1. Ta8Pt (space group #139): SevenNet-0 (machine-learned potential) arithmetic mean of the Voigt and Reuss shear moduli 19.54 GPa, polycrystalline Young's modulus (Hill) 56.89 GPa, single-crystal elastic constant C11 248.1 GPa, single-crystal elastic constant C12 191.9 GPa, single-crystal elastic constant C13 198.2 GPa, single-crystal elastic constant C33 244.6 GPa
2. NiFe (space group #166): EAM (force field) atomic volume 11 Å³ per atom; vs expt.: NiFe (P4/mmm): volume 11.49 Å³/atom (diffraction)
3. ScIrCoGe (space group F-43m): PET-OMat-S (machine-learned potential) atomic volume 15 Å³ per atom
4. Sn9Si7 (space group P3m1): SevenNet-l3i5 (machine-learned potential) atomic volume 29 Å³ per atom
5. Ta2MoSe4Te2 (space group P3m1), +3% biaxial strain in the (0001) plane: rVV10 atomic volume 26 Å³ per atom
6. In2O3 (space group #36): DFT-PBEsol electron effective mass 0.28 m0; vs expt.: In2O3 (cubic, Ia-3): electron mass 0.3 m_e
7. Cu2ZnGeSe3Te (space group Cm), on the lattice of Cu2ZnSnSe3Te: DFT-r2SCAN calculated electronic band gap 0.0 eV
8. C12H12N2S2 (space group #2): rVV10 ΔHf -0.1 eV per atom